First-principles data

formula & space group & system & measured & functional & remark & result \\
\hline
MoTiSiGe$_{3}$ & C2, #5 & biaxial ε$_{∥}$ = -0.75%, (010) plane & - & optB88-vdW & - & density of states within about 0.2 eV of the Fermi level 0.430 states/eV per atom; energy relative to the unstrained cell 1.350 meV/atom; mean in-plane stress, positive in tension -2.171 GPa \\
Ca2IrNi & R3m & on the lattice of Sr2IrNi & - & r2SCAN+D3(BJ) & - & density of states within about 0.2 eV of the Fermi level 1.046 states/eV per atom; mean Fermi velocity 2.305 10⁵ m/s \\
NaO$_{3}$ & P2$_{1}$, #4 & +1% axial strain along [001] at fixed cross-section & - & DFT-LDA & - & density of states within about 0.2 eV of the Fermi level 1.141 states/eV per atom \\
Ta2GaC MAX phase & P63/mmc & - & - & AM05 & - & density of states within about 0.2 eV of the Fermi level 0.371 states/eV per atom \\
TaCoAl$_{5}$ & P4/mmm, #123 & - & - & hybrid DFT (HSE06) & - & density of states within about 0.2 eV of the Fermi level 0.358 states/eV per atom; shear modulus (Hill average) 82.60 GPa; Young's modulus (Hill average) 206.8 GPa; elastic constant C11 260.4 GPa; elastic constant C12 60.00 GPa; elastic constant C13 84.59 GPa \\
Mg$_{2}$Si & P4/nmm, #129 & - & - & DFT (r2SCAN) & - & density of states within about 0.2 eV of the Fermi level 0.255 states/eV per atom; Drude plasma energy (mean over directions) 3.942 eV; Drude plasma energy (in the basal plane) 4.368 eV; Drude plasma energy (along c) 2.908 eV; resistivity times mean free path, ρλ (mean over directions) 21.93 10⁻¹⁶ Ω m²; resistivity times mean free path, ρλ (in the basal plane) 18.16 10⁻¹⁶ Ω m² \\
W4Mo & Fmmm & - & - & hybrid DFT (HSE06) & - & density of states within about 0.2 eV of the Fermi level 0.352 states/eV per atom \\
PtNiCuAl$_{3}$ & P4mm, #99 & - & - & DFT (r2SCAN) & - & density of states within about 0.2 eV of the Fermi level 0.284 states/eV per atom; Drude plasma energy (mean over directions) 6.328 eV; Drude plasma energy (in the basal plane) 6.856 eV; resistivity times mean free path, ρλ (mean over directions) 10.80 10⁻¹⁶ Ω m²; resistivity times mean free path, ρλ (in the basal plane) 9.481 10⁻¹⁶ Ω m²; resistivity times mean free path, ρλ (along c) 14.94 10⁻¹⁶ Ω m² \\
ordered Sr$_{0.5}$Ca$_{0.5}$Cu & Fm$\bar{3}$m, #225 & - & - & DFT (PBEsol) & - & density of states within about 0.2 eV of the Fermi level 0.750 states/eV per atom; mean Fermi velocity 5.511 10⁵ m/s; shear modulus (Hill average) 19.01 GPa; Young's modulus (Hill average) 48.83 GPa; elastic constant C11 62.37 GPa; elastic constant C12 25.39 GPa \\
ZnPt$_{2}$In & Pmm2, #25 & +1% (010) biaxial strain, out-of-plane dimension fixed & - & DFT (PBEsol) & - & density of states within about 0.2 eV of the Fermi level 0.275 states/eV per atom; mean Fermi velocity 10.31 10⁵ m/s; energy relative to the unstrained cell 3.751 meV/atom; mean in-plane stress, positive in tension 3.628 GPa \\
MnRh2Ga & Fm-3m & -0.75% uniaxial strain along [001] & - & DFT (r2SCAN) & - & density of states within about 0.2 eV of the Fermi level 0.585 states/eV per atom; mean Fermi velocity 3.179 10⁵ m/s; spin polarisation near the Fermi level 62.70 %; largest spin moment on one atom 3.844 μB; energy relative to the unstrained cell 0.443 meV/atom; uniaxial stress, positive in tension -1.412 GPa \\
In$_{3}$Al$_{2}$Bi$_{2}$ & C2/m, #12 & - & - & DFT (PBEsol) & - & density of states within about 0.2 eV of the Fermi level 0.430 states/eV per atom \\
VSi2 & Fddd & -1% biaxial strain in the (100) plane & - & DFT-LDA & - & density of states within about 0.2 eV of the Fermi level 0.496 states/eV per atom \\
ordered LaAl$_{1.5}$Ga$_{0.5}$ & Pmm2, #25 & lattice fixed to that of La$_{2}$Al$_{3}$Si & - & OFR2 & doubtful & density of states within about 0.2 eV of the Fermi level 0.614 states/eV per atom \\
Nb3TiCN2 & Imm2 & - & - & DFT (PBEsol) & - & density of states within about 0.2 eV of the Fermi level 0.489 states/eV per atom; shear modulus (Hill average) 150.0 GPa; Young's modulus (Hill average) 379.7 GPa; Poisson's ratio (Hill average) 0.266; longitudinal speed of sound in a polycrystal 7.947 km/s; transverse speed of sound in a polycrystal 4.488 km/s \\
Au$_{2}$LiZn$_{4}$ & R$\bar{3}$m, #166 & - & - & DFT (r2SCAN) & - & density of states within about 0.2 eV of the Fermi level 0.271 states/eV per atom \\
SrPbCu2As2 & P-3m1 & - & - & MN12-SX & - & density of states within about 0.2 eV of the Fermi level 0.088 states/eV per atom \\
TiVS$_{3}$Se & Cm, #8 & - & - & vdW-DF-cx+SOC & - & density of states within about 0.2 eV of the Fermi level 0.545 states/eV per atom; largest spin moment on one atom 0.884 μB; largest orbital moment on one atom, in size 0.016 μB \\
cubic ReO$_{3}$ & - & +1.5% axial strain along [111] at fixed cross-section & ReO3 (Pm-3m): plasma energy = 5.5 eV (by Drude analysis of optical data, on a bulk sample) & r2SCAN+D3(BJ)-ATM & - & density of states within about 0.2 eV of the Fermi level 0.219 states/eV per atom; mean Fermi velocity 8.747 10⁵ m/s; Drude plasma energy (mean over directions) 5.794 eV; Drude plasma energy (in the basal plane) 5.766 eV; Drude plasma energy (along c) 5.850 eV; resistivity times mean free path, ρλ (mean over directions) 13.12 10⁻¹⁶ Ω m² \\
ZrTe$_{2}$ & R$\bar{3}$m, #166 & +2.4% [11$\bar{2}$0] uniaxial strain & - & HSE06+D3(BJ) & - & density of states within about 0.2 eV of the Fermi level 0.183 states/eV per atom; mean Fermi velocity 5.637 10⁵ m/s; energy relative to the unstrained cell 3.864 meV/atom; uniaxial stress, positive in tension 1.777 GPa \\
Mo & Im$\bar{3}$m, #229 & biaxial ε$_{∥}$ = +1.6%, (110) plane & Mo (Im-3m): product of resistivity and mean free path = 6.2 10⁻¹⁶ Ω m² (film, 295 K, by Fuchs' model, Fuchs-Sondheimer fit of resistivity against thickness); unstrained Mo (Im-3m): plasma energy = 7.2 eV (295 K, Drude fit) & DFT (PBEsol) & - & density of states within about 0.2 eV of the Fermi level 0.634 states/eV per atom; mean Fermi velocity 7.778 10⁵ m/s; Drude plasma energy (mean over directions) 8.634 eV; resistivity times mean free path, ρλ (mean over directions) 5.998 10⁻¹⁶ Ω m²; energy relative to the unstrained cell 11.48 meV/atom; mean in-plane stress, positive in tension 7.020 GPa \\
Nb$_{5}$W & C2/m, #12 & - & - & AM05 & - & density of states within about 0.2 eV of the Fermi level 1.209 states/eV per atom \\
Ti$_{3}$MoRu$_{2}$ & P4/mmm, #123 & - & - & SG4 & - & density of states within about 0.2 eV of the Fermi level 0.676 states/eV per atom \\
Hf$_{3}$TaN$_{4}$ & P$\bar{6}$m2, #187 & - & - & r2SCAN-L & - & density of states within about 0.2 eV of the Fermi level 0.348 states/eV per atom \\